Simulation summary

sodium selenoantimonate (I-42m, No. 121) / r²SCAN / volume 32.8 Å³/atom [experiment: Na3SbSe4 (I-43m): volume = 26.38 Å³/atom (diffraction)]
Ca2 O3 V1 (Immm, No. 71) / GGA-PBEsol / volume 11.8 Å³/atom
Ba2 Cu6 Ga3 Sr1 (C2/m, No. 12) / r²SCAN / volume 21.9 Å³/atom
Al1 In4 P1 Sb4 (R3m, No. 160) / HSE06 / volume 32.0 Å³/atom
Ba2 Cu1 Pd1 Sb2 (P-6m2, No. 187) / mBEEF / volume 29.7 Å³/atom
Al5 Ni1 Ru4 (P4/mmm, No. 123) / r²SCAN / volume 13.0 Å³/atom
Ca2 Cu1 N1 Pt1 (P4/mmm, No. 123) / r²SCAN / volume 17.6 Å³/atom
Ba2SrAg (P4mm) / GGA-PBEsol / volume 42.6 Å³/atom